Computed values

When KTaP2 (No. 122) is calculated with HISS, the theoretical band gap is 1.4 eV.
Experimentally, unstrained CdSe (sphalerite, F-43m) has a band gap of 1.7 eV (300 K, direct). When zinc-blende CdSe (F-43m) (-1.2% biaxial strain in the (110) plane) is calculated with HSEsol, the theoretical band gap is 1.3 eV.
Experimentally, unstrained BN (cubic, F-43m) has a band gap of 6.4 eV. We ran HSE06 hybrid DFT on BN (No. 216) (+2% uniaxial strain along [001]) and found that its theoretical band gap is 5.7 eV.
We ran DD-PBE0 on InGa2Al3Sb6 (Pmm2) and found that its theoretical band gap is 0.8 eV.
Experiment gives MgSe (zinc blende, F-43m) a band gap of 4.05 eV (300 K). When MgSe (P42/mnm) is calculated with WC, the theoretical band gap is 2.5 eV.
We ran HSE06 hybrid DFT on Y4N2S2Se (No. 12) and found that its theoretical band gap is 2.3 eV.
When PtMn (P4/mmm) is measured, the band gap is 0 eV (metallic, no gap). When PtMn (No. 221) is calculated with HSE12 (remark: not the ground state), the theoretical band gap is 0.0 eV.
We ran HSE06 hybrid DFT on Th2N2Se (P-3m1) (-1% uniaxial strain along [1-100]) and found that its theoretical band gap is 2.3 eV.
Measurements on Ta2C (P-3m1) find a band gap of 0 eV (a metal, no gap). When anti-CdI2-type Ta2C is calculated with HISS, the theoretical band gap is 0.0 eV.
When Hf2S (P63/mmc) is calculated with MS-B86bl, the theoretical band gap is 0.0 eV.
We ran DD-RSH-CAM+SOC on CsK4Cl5 (No. 71) (on the lattice of CsRb4Cl5) and found that its theoretical band gap is 8.6 eV.
We ran DFT-LDA on β-MoSi2 (P6222) (+5.4% shear strain between [1-100] and [0001]) and found that its theoretical band gap is 0.0 eV.